DFT results

- FePO4 in Cmcm: r2SCAN+U, with HSE06's ε∞ static relative permittivity 12.3
- Ag2S in Cmcm: r2SCAN+rVV10 static relative permittivity 17.4 [measured: Ag2S (P21/c): static permittivity = 10 (300 K)]
- iron cobaltite (Co2FeO4) in Imma, no. 74: r2SCAN+U, with HSE06's ε∞ static relative permittivity 11.9
- β-La2WO6 in P212121: r²SCAN static relative permittivity 35.1
- Fe2WO6 in Pbcn, no. 60: r2SCAN+U, with HSE06's ε∞ static relative permittivity 23.1
- Ti3SnO8 in P2, no. 3: r2SCANh static relative permittivity 42.7
- SrZn2O3 in Cmc21: HSE static relative permittivity 9.4
- cadmium hypophosphite (Cd(H2PO2)2) in C2/c, no. 15: r2SCAN+D4 static relative permittivity 5.6
- Bi2Al4O9 in Pbam: r2SCAN0 static relative permittivity 11.9
- TiGe7O16 in Immm: HSE static relative permittivity 16.9
- Mg3Hg2Se5 in C2, no. 5: r²SCAN static relative permittivity 11.3
- BiZn2VO6 in Pnma, no. 62: r²SCAN static relative permittivity 14.8
- Sr5Nb3O13 in P63/m: r2SCAN, with HSE06's ε∞ static relative permittivity 9.5
- Tl3TaSe4 in I-43m: HSEsol static relative permittivity 18.9
- MgMo2O6 in P21/c: HSE static relative permittivity 19.1
- AgMg2GaS4 in I-42m, no. 121: r2SCANh static relative permittivity 7.1
- ScAl3N4 in Amm2: r²SCAN static relative permittivity 9.4 [measured: Al0.75Sc0.25N (wurtzite, P63mc): static permittivity = 12.5 (film, along c, impedance spectroscopy)]
- GaSiTe in R-3m, no. 166: r2SCAN+D4 static relative permittivity 10.5
- Ga2Si2O7 in C2/m, no. 12: HSE static relative permittivity 12.2
- lithium tetracyanoborate (LiBC4N4) in P-43m, no. 215: r²SCAN static relative permittivity 2.7
- HfSiO4 in I41/amd: r2SCAN0 static relative permittivity 10.8 [measured: static permittivity = 9.71 (powder, LCR meter at 1 MHz)]
- CuAu-I ordered InGaAs2 in P-4m2: HSEsol static relative permittivity 13.8
- ZnAlSbTe in R3m, no. 160: HSEsol static relative permittivity 10.7
- CaLu2O4 in Cmcm, no. 63: PBE0 static relative permittivity 20.4